DFT (PBEsol) run on Ga3In2N5 [R3m], Va_N^0 (site 5 of 5), 30-site supercell (remark: doubtful) finished: total magnetization of the cell = 0.123 Bohr magnetons, largest atomic spin magnetic moment = 0.010 Bohr magnetons
DFT (PBEsol) run on CdMg2O3 [C2/m], (100) face, 6.6 Å thick film finished: ionization potential = 4.76 eV
DFT (PBEsol) run on SnBaS2, thin (010)-oriented layer, ca. 12 Å thick finished: ionization potential = 3.77 eV
r2SCAN+rVV10 run on In6GaP7 [R3m], Va_P^0 (site 2 of 7), 42-site supercell (remark: doubtful) finished: total magnetization of the cell = 0.333 Bohr magnetons, largest atomic spin magnetic moment = 0.027 Bohr magnetons
DFT (PBEsol) run on HfN [P63/mmc] (remark: doubtful) finished: average Fermi velocity = 5.122 10⁵ m/s
HSE06 hybrid DFT run on Ge4SeS3 [Pm] finished: calculated energy band gap = 1.55 eV
DFT (PBE) run on NiCoHfSi2 [I-4m2], (100) face, 3.7 Å thick film finished: workfunction = 4.40 eV
HSEsol run on CdScInO4 [R3m] finished: calculated max. energy gap near EF = 2.615 eV, calculated HOMO-LUMO energy gap ΔEHL = 2.615 eV
HSE06 hybrid DFT run on GaP (gallium monophosphide), thin (110)-oriented layer, ca. 8 Å thick finished: ionization potential = 5.81 eV
DFT (PBE) run on Fe2BaS3 [Cmcm] (remark: doubtful) finished: lattice constant a = 8.754 angstrom, lattice parameter b = 10.72 angstrom, lattice parameter c = 5.178 angstrom, ρ_calc = 4.719 g/cm3, mean NN distance = 2.351 angstrom, minimum nearest-neighbour distance = 2.169 angstrom; vs measured: a = 8.778, b = 11.233, c = 5.288 Å (orthorhombic two-leg ladder structure, single crystal, 300 K, single-crystal X-ray diffraction, on the paper's own axes)
DFT-LDA run on HfSSe [P21/m] (remark: doubtful: it includes the strain energy of another functional's geometry) finished: heat of formation = -1.51 eV/atom
revTPSS run on PbBr2 (plumbous bromide) [P42/mnm], (100) face, 17.6 Å thick film (remark: doubtful: it includes the strain energy of another functional's geometry) finished: surface energy σ = 0.12 J m⁻²
PBEsol+D3(BJ) run on Hg2MgS3 [P3m1], (11-20) face, 6.2 Å thick film finished: ionization potential = 5.80 eV
r2SCAN meta-GGA run on Na2IrO3 [C2/m] finished: DOS within ~0.4 eV of EF = 0.340 states/eV per atom, electron spin polarization in an energy window around EF = -65.79 %, largest atomic spin magnetic moment = 0.451 Bohr magnetons; vs measured: ordered moment 0.22 μB (single crystal, for Ir, single-crystal neutron diffraction)
PET-OMat-S+D3(BJ) (machine-learned potential) run on MoW2S4Se2 [Cm], atomically thin sheet, 1-layer finished: heat of formation = -0.75 eV/atom
DFT (PBE) run on In3Al2P3As2 [R3m], (11-20) surface, 8.3 Å film finished: surface energy σ = 0.55 J m⁻²